Relaxed structures from a DFT study of interstitial C in PbTiO3 (P4mm)

They can include metastable forms and reference structures, such as a clean host or a free molecule. Learned potentials proposed many of the starting structures, and made any amorphous part.

A periodic cell (CO36Pb12Ti12, charge +2), relaxed in DD-RSH-CAM with forces of up to 0.22 eV/Å left:
61
Lattice="7.6846 -3.8423 4.4826 3.8423 7.6846 -4.4826 -3.8423 7.6846 4.4826" pbc="T T T"
O 3.837 5.749 -2.969
O 5.777 7.583 -2.338
O 5.768 5.812 -1.072
C 5.803 7.092 -1.118
O 1.956 5.781 -0.694
O 1.885 9.531 -0.609
O 1.927 1.948 -0.546
Pb 11.317 3.943 0.039
Pb 3.821 3.877 0.104
Pb 7.676 3.861 0.147
Pb -0.044 3.894 0.158
Pb -0.046 7.643 0.159
Pb 3.771 7.771 0.197
Pb 7.742 7.809 0.259
O 1.889 11.432 1.549
Ti 1.894 13.188 1.468
O 3.816 1.923 1.648
O 9.596 3.875 1.635
O 5.747 0.02 1.667
O 0.027 1.913 1.703
O 7.672 1.952 1.665
O 1.929 3.904 1.653
O 5.735 3.884 1.666
O 3.857 5.813 1.666
O 7.662 5.801 1.699
O -0.033 9.602 1.702
O 3.839 9.613 1.711
O -0.01 5.773 1.755
O 1.875 7.684 1.756
O 5.788 7.722 1.841
Ti 9.617 1.927 2.084
Ti 5.769 1.969 2.128
Ti 1.941 2.069 2.117
Ti 1.886 9.559 2.139
Ti 1.943 5.793 2.168
Ti 5.751 5.78 2.192
Ti 9.592 5.775 2.178
Ti 5.749 9.608 2.223
Ti -1.904 5.785 2.267
O 5.727 -1.944 3.829
O 5.796 1.971 3.835
O 1.974 2.129 3.824
O 5.764 5.723 3.906
O 1.964 5.758 3.877
O 1.866 9.602 3.851
O 5.718 9.693 3.932
O -1.903 5.818 4.04
Pb 0.205 3.728 4.512
Pb 7.479 7.508 4.516
Pb 0.183 7.755 4.546
Pb 3.883 3.857 4.692
Pb 3.838 7.685 4.675
O 0.003 5.731 6.008
O 1.926 3.835 6.173
O 3.833 5.761 6.223
O 5.747 7.672 6.166
O 5.817 0.041 6.322
O 3.881 1.948 6.301
O 5.774 3.826 6.281
Ti 1.881 5.766 6.593
Ti 5.742 5.757 6.706

A periodic cell (CO36Pb12Ti12, charge +1, net moment 1 μB), relaxed in DD-RSH-CAM with forces of up to 0.27 eV/Å left:
61
Lattice="7.6846 -3.8423 4.4826 3.8423 7.6846 -4.4826 -3.8423 7.6846 4.4826" pbc="T T T"
O 3.797 5.779 -2.931
Ti 5.668 5.787 -2.401
C 1.493 5.781 -0.942
O 1.884 1.99 -0.719
O 5.665 5.787 -0.686
O 1.88 9.554 -0.671
O 2.262 5.767 -0.051
Pb 7.532 3.999 0.008
Pb 0.076 0.12 0.052
Pb 3.889 3.721 0.143
Pb 7.653 7.705 0.148
Pb 0.091 11.45 0.05
Pb -0.126 3.815 0.16
Pb -0.109 7.722 0.164
Pb 3.929 7.792 0.207
Pb 3.821 11.553 0.158
O 7.61 1.94 1.354
Ti 9.52 1.936 1.449
O 9.558 3.85 1.546
O 1.885 0.027 1.646
O 5.745 -0.003 1.607
O 5.746 3.863 1.644
O 7.654 5.774 1.636
O -0.029 9.633 1.642
O 1.887 11.53 1.648
O -0.026 1.916 1.671
O 3.826 1.917 1.688
O -0.023 5.756 1.717
O 5.764 7.717 1.729
O 3.842 9.618 1.747
O 1.906 3.83 1.783
O 1.89 7.704 1.785
O 3.854 5.797 1.906
Ti 5.769 1.908 2.055
Ti 9.566 5.726 2.103
Ti 1.875 9.592 2.144
Ti 1.892 1.948 2.173
Ti 1.91 5.748 2.205
Ti 5.72 5.761 2.189
Ti 5.77 9.64 2.168
O 5.78 -1.848 3.803
O 5.845 1.902 3.762
O 1.882 1.882 3.892
O 5.831 5.707 3.901
O -1.92 5.775 3.857
O 1.852 5.755 3.938
O 5.796 9.643 3.913
O 1.792 9.666 3.854
Pb 3.689 7.58 4.478
Pb 3.814 3.823 4.618
Pb -0.057 7.667 4.604
O 5.716 7.716 6.027
O 5.746 3.848 6.144
O 3.811 5.762 6.088
O 5.735 -0.003 6.153
O 3.826 1.931 6.169
O 1.903 3.836 6.178
O -0.04 5.765 6.158
Ti 5.723 5.818 6.536
Ti 5.767 1.929 6.633
Ti 1.882 5.785 6.574

A periodic cell (CO36Pb12Ti12, charge -1, net moment 1 μB), relaxed in DD-RSH-CAM with forces of up to 0.62 eV/Å left:
61
Lattice="7.6846 -3.8423 4.4826 3.8423 7.6846 -4.4826 -3.8423 7.6846 4.4826" pbc="T T T"
Pb 3.813 7.651 -4.389
O 3.824 5.745 -2.806
Ti 5.749 5.786 -2.371
O 1.869 5.814 -0.674
O 5.766 5.909 -0.656
O 1.935 1.918 -0.568
O 1.967 9.562 -0.642
Pb -0.02 3.887 0.115
Pb 3.84 3.908 0.133
Pb 3.891 7.721 0.107
Pb 7.625 7.704 0.103
Pb 7.678 3.863 0.159
Pb 0.022 7.681 0.189
Pb -0.012 11.499 0.187
Pb 3.786 11.582 0.171
O 1.909 3.952 1.439
O 1.92 -0.094 1.492
O -0.011 1.901 1.606
O 3.85 1.916 1.593
O 7.673 1.91 1.647
O 9.604 3.832 1.64
O 5.76 -0.019 1.677
O 5.76 3.836 1.673
O 7.687 5.708 1.742
O -0.022 5.761 1.679
O 1.874 7.683 1.745
O 0 9.607 1.734
O 3.836 9.579 1.726
O 1.9 11.518 1.74
O 3.86 5.728 1.755
O 5.781 7.623 1.841
Ti 1.909 1.908 1.94
Ti 5.742 1.922 2.101
Ti 9.588 1.931 2.112
Ti 1.938 5.758 2.128
Ti 9.602 5.766 2.128
Ti 5.775 5.754 2.213
Ti 1.938 9.593 2.188
Ti 5.767 9.565 2.158
O 1.941 2.77 3.625
O 5.718 1.927 3.811
O 1.916 5.689 3.842
O 5.76 -1.969 3.862
C 1.922 1.466 3.88
O -1.917 5.692 3.879
O 5.787 5.712 3.931
O 1.959 9.584 3.893
O 5.758 9.586 3.879
Pb 0.029 7.644 4.595
Pb 3.912 3.909 4.669
Pb 3.84 7.678 4.652
O 5.794 -0.013 6.22
O 3.855 1.907 6.203
O 1.927 3.826 6.21
O 0.004 5.752 6.181
O 3.855 5.76 6.221
O 5.756 7.669 6.186
O 5.784 3.844 6.263
Ti 1.92 5.726 6.645
Ti 5.759 1.885 6.655
Ti 5.778 5.752 6.679

A periodic cell (CO36Pb12Ti12, charge -2), relaxed in DD-RSH-CAM with forces of up to 0.39 eV/Å left:
61
Lattice="7.6846 -3.8423 4.4826 3.8423 7.6846 -4.4826 -3.8423 7.6846 4.4826" pbc="T T T"
Pb 3.818 7.665 -4.375
O 3.826 5.73 -2.804
Ti 5.752 5.762 -2.36
O 1.805 5.771 -0.705
O 5.778 5.875 -0.65
O 1.926 1.931 -0.622
O 1.976 9.526 -0.635
Pb 3.91 7.835 0.004
Pb -0.009 3.87 0.127
Pb 3.809 3.909 0.148
Pb 7.684 3.895 0.149
Pb 0.042 7.669 0.19
Pb -0.016 11.507 0.174
Pb 3.809 11.559 0.163
O 1.888 3.953 1.428
O 1.92 -0.081 1.581
O -0.014 1.888 1.626
O 3.841 1.919 1.617
O 7.673 1.908 1.601
O 9.619 3.816 1.621
O 5.758 -0.023 1.666
O 5.761 3.833 1.65
O -0.026 5.751 1.672
O -0.003 9.618 1.713
O 3.849 5.681 1.83
O 7.7 5.655 1.776
O 5.796 7.606 1.807
O 1.823 7.679 1.79
O 3.802 9.55 1.793
O 1.896 11.506 1.767
Ti 1.897 1.904 2.071
Ti 5.743 1.924 2.063
Ti 9.579 1.921 2.086
Ti 1.947 5.769 2.146
Ti 9.588 5.778 2.132
Ti 5.774 9.547 2.109
Ti 5.778 5.755 2.199
Ti 1.925 9.589 2.218
O 1.954 2.905 3.629
O 5.817 -2.028 3.838
O 5.723 1.933 3.775
O 5.792 9.559 3.845
O -1.888 5.721 3.913
O 1.88 5.704 3.861
O 5.804 5.727 3.922
O 1.911 9.581 3.93
C 1.909 1.555 4.004
Pb 3.749 0.136 4.468
Pb 3.925 3.879 4.63
Pb 0.005 7.65 4.615
Pb 3.842 7.68 4.619
O 5.749 7.669 6.132
O 3.892 1.907 6.222
O 1.922 3.811 6.191
O 0.008 5.742 6.186
O 3.852 5.752 6.178
O 5.824 -0.018 6.295
O 5.806 3.837 6.261
Ti 1.934 5.71 6.624
Ti 5.778 5.74 6.635
Ti 5.776 1.878 6.681

A periodic cell (CO36Pb12Ti12, charge +3, net moment 1 μB), relaxed in DD-RSH-CAM with forces of up to 0.31 eV/Å left:
61
Lattice="7.6846 -3.8423 4.4826 3.8423 7.6846 -4.4826 -3.8423 7.6846 4.4826" pbc="T T T"
O 3.718 5.736 -2.855
C 5.808 7.717 -1.673
O 5.801 6.619 -1.074
O 1.89 5.812 -0.589
O 1.959 9.539 -0.572
O 1.896 2.001 -0.423
Pb 11.231 3.84 0.018
Pb 3.99 3.96 0.1
Pb 7.694 3.843 0.216
Pb -0.058 7.696 0.201
Pb 3.99 11.445 0.152
Pb 3.651 7.692 0.261
Pb 7.834 7.695 0.38
O 1.969 -0.005 1.519
O 3.837 2.008 1.511
Ti 1.877 2.144 1.477
O 0.013 1.926 1.611
O 1.92 3.907 1.639
Ti 1.915 13.232 1.584
O 5.756 0.008 1.699
O 7.646 1.952 1.688
O 5.756 3.922 1.682
O 9.573 3.872 1.682
O 3.853 5.777 1.727
O 1.933 11.403 1.695
O -0.022 5.78 1.754
O 7.686 5.791 1.811
O 1.871 7.682 1.786
O -0.054 9.597 1.812
O 3.858 9.566 1.762
O 5.782 7.678 1.85
Ti 5.734 1.965 2.092
Ti 9.604 1.928 2.168
Ti 1.931 5.787 2.171
Ti 9.626 5.76 2.211
Ti 1.927 9.582 2.214
Ti -1.913 5.771 2.321
Ti 5.762 5.797 2.29
Ti -1.942 9.614 2.267
Ti 5.745 9.555 2.286
O 1.959 1.172 3.336
O 5.756 1.948 3.816
O 5.719 -1.95 3.863
O 1.958 5.741 3.877
O 1.934 9.606 3.929
O -1.881 5.703 4.048
O 5.744 5.713 4.007
O 5.691 9.642 3.997
Pb 7.498 0.238 4.512
Pb 0.275 7.641 4.484
Pb 7.536 7.568 4.653
Pb 3.859 7.686 4.696
Pb 3.915 3.846 4.752
O 0.119 5.681 6.007
O 1.962 3.755 6.208
O 3.86 5.717 6.243
O 5.824 0.029 6.289
O 5.741 3.84 6.328
O 5.699 7.635 6.267
O 3.873 1.897 6.352
Ti 1.9 5.741 6.626

A periodic cell (CO36Pb12Ti12, net moment 2 μB), relaxed in DD-RSH-CAM with forces of up to 0.43 eV/Å left:
61
Lattice="7.6846 -3.8423 4.4826 3.8423 7.6846 -4.4826 -3.8423 7.6846 4.4826" pbc="T T T"
Pb 3.786 7.619 -4.386
O 3.821 5.745 -2.79
Ti 5.753 5.794 -2.377
O 5.772 5.882 -0.663
O 1.865 5.823 -0.645
O 1.962 9.573 -0.633
O 1.926 1.921 -0.474
Pb -0.068 3.945 0.089
Pb 3.891 3.947 0.096
Pb 7.692 7.645 0.103
Pb 3.826 7.673 0.107
Pb 7.68 3.859 0.162
Pb 0.004 7.7 0.207
Pb -0.015 11.488 0.209
Pb 3.76 11.58 0.175
O 1.906 3.938 1.428
O 1.922 -0.076 1.479
O -0.006 1.915 1.593
O 3.852 1.932 1.56
O 5.759 -0.021 1.684
Ti 1.91 1.943 1.692
O 7.672 1.914 1.669
O 9.608 3.838 1.665
O 5.762 3.855 1.664
O 3.855 5.743 1.721
O 7.689 5.73 1.736
O -0.037 5.768 1.681
O 1.879 7.684 1.746
O 3.862 9.582 1.71
O 1.906 11.515 1.732
O 5.777 7.666 1.768
O -0.012 9.611 1.775
Ti 5.739 1.932 2.093
Ti 9.583 1.933 2.138
Ti 1.925 5.75 2.122
Ti 9.606 5.765 2.139
Ti 5.772 5.78 2.19
Ti 1.954 9.589 2.194
Ti 5.767 9.576 2.222
Ti -1.907 9.606 2.267
O 1.961 2.628 3.606
C 1.938 1.4 3.796
O 5.71 1.943 3.804
O 1.922 5.672 3.833
O 5.749 -1.966 3.876
O -1.928 5.69 3.894
O 5.776 5.747 3.903
O 1.985 9.589 3.896
O 5.76 9.57 3.93
Pb 0.073 7.608 4.583
Pb 3.945 3.928 4.689
Pb 3.843 7.67 4.675
O 5.787 -0.003 6.218
O 3.835 1.91 6.194
O 1.93 3.819 6.221
O 0.01 5.748 6.17
O 5.752 7.659 6.242
O 5.771 3.863 6.287
O 3.868 5.763 6.256
Ti 5.739 1.891 6.671
Ti 1.924 5.717 6.659

A periodic cell (CO36Pb12Ti12), relaxed in DD-RSH-CAM with forces of up to 0.15 eV/Å left:
61
Lattice="7.6846 -3.8423 4.4826 3.8423 7.6846 -4.4826 -3.8423 7.6846 4.4826" pbc="T T T"
Pb 3.802 7.627 -4.402
O 3.82 5.746 -2.803
Ti 5.747 5.802 -2.374
O 5.765 5.901 -0.656
O 1.91 5.868 -0.65
O 1.95 9.576 -0.647
O 1.936 1.909 -0.492
Pb -0.039 3.925 0.084
Pb 3.882 3.918 0.099
Pb 7.675 3.843 0.154
Pb 7.667 7.62 0.192
Pb 0.007 7.699 0.191
Pb 3.845 7.651 0.192
Pb -0.024 11.495 0.203
Pb 3.758 11.599 0.197
O 1.919 -0.121 1.42
O 1.921 3.96 1.416
O -0.009 1.914 1.603
O 3.859 1.915 1.581
O 5.761 -0.02 1.688
O 7.675 1.914 1.681
O 9.599 3.841 1.65
O 5.758 3.852 1.677
O 7.683 5.749 1.706
O -0.032 5.766 1.675
O 3.86 5.771 1.691
O 1.904 7.685 1.707
O 3.854 9.588 1.72
O 1.908 11.516 1.725
Ti 1.918 1.923 1.769
O 5.777 7.643 1.837
O -0.007 9.6 1.769
Ti 5.739 1.925 2.116
Ti 9.592 1.944 2.131
Ti 1.922 5.745 2.113
Ti 9.62 5.755 2.128
Ti 5.77 5.76 2.207
Ti 1.948 9.598 2.182
Ti 5.763 9.578 2.202
Ti -1.903 9.606 2.259
O 1.956 2.648 3.572
C 1.933 1.428 3.752
O 5.721 1.937 3.823
O 1.93 5.679 3.823
O 5.708 -1.922 3.882
O -1.919 5.65 3.865
O 5.767 5.711 3.921
O 1.985 9.586 3.885
O 5.751 9.582 3.917
Pb 0.058 7.62 4.579
Pb 3.931 3.94 4.722
Pb 3.842 7.681 4.683
O 5.769 -0.01 6.171
O 3.836 1.911 6.21
O 1.929 3.828 6.237
O 0.008 5.747 6.169
O 5.756 7.665 6.246
O 5.766 3.858 6.282
O 3.862 5.763 6.264
Ti 5.745 1.886 6.645
Ti 1.913 5.734 6.663

A periodic cell (CO36Pb12Ti12, charge +1, net moment 1 μB), relaxed in HSE06 with forces of up to 0.19 eV/Å left:
61
Lattice="7.6846 -3.8423 4.4826 3.8423 7.6846 -4.4826 -3.8423 7.6846 4.4826" pbc="T T T"
O 3.835 5.745 -2.867
Ti 5.752 5.766 -2.44
O 1.969 5.792 -0.659
O 5.749 5.831 -0.715
O 1.996 9.571 -0.672
O 1.968 1.946 -0.573
Pb 3.948 3.901 0.042
Pb 7.673 3.809 0.122
Pb 3.797 7.58 0.149
Pb 0.031 7.674 0.137
Pb -0.012 11.47 0.1
Pb 3.727 11.581 0.119
Pb 7.723 7.571 0.152
O 1.932 -0.084 1.349
Ti 1.93 1.834 1.452
O 5.771 -0.028 1.65
O 0.023 1.875 1.561
O 3.846 1.876 1.569
O 1.93 3.803 1.56
O 9.605 3.821 1.621
O 0.001 5.734 1.638
O 3.853 5.736 1.647
O 7.679 1.904 1.682
O 5.757 3.835 1.656
O 7.686 5.746 1.68
O 1.918 7.647 1.687
O 5.758 7.658 1.731
O 0.004 9.586 1.681
O 1.911 11.509 1.671
O 3.839 9.588 1.755
Ti 5.737 1.897 2.1
Ti 9.607 1.903 2.097
Ti 1.928 5.668 2.088
Ti 9.65 5.725 2.09
Ti 5.777 5.759 2.169
Ti 1.957 9.572 2.152
Ti 5.751 9.59 2.212
C 1.946 1.479 3.533
O 5.723 1.903 3.825
O 1.937 5.652 3.814
O 5.716 -1.857 3.914
O -1.868 5.635 3.859
O 5.743 5.714 3.9
O 1.941 9.592 3.869
O 5.748 9.538 3.954
O 1.938 2.25 4.434
Pb 7.603 0.085 4.514
Pb 0.159 7.556 4.485
Pb 7.568 11.383 4.463
Pb 3.853 7.675 4.627
Pb 3.947 3.932 4.67
O 5.792 -0.027 6.13
O 0.021 5.748 6.128
O 5.784 3.841 6.211
O 3.875 5.76 6.205
O 5.775 7.662 6.174
O 3.856 1.892 6.262
O 1.949 3.853 6.399
Ti 5.742 1.875 6.62
Ti 5.803 5.765 6.635
Ti 1.922 5.724 6.671
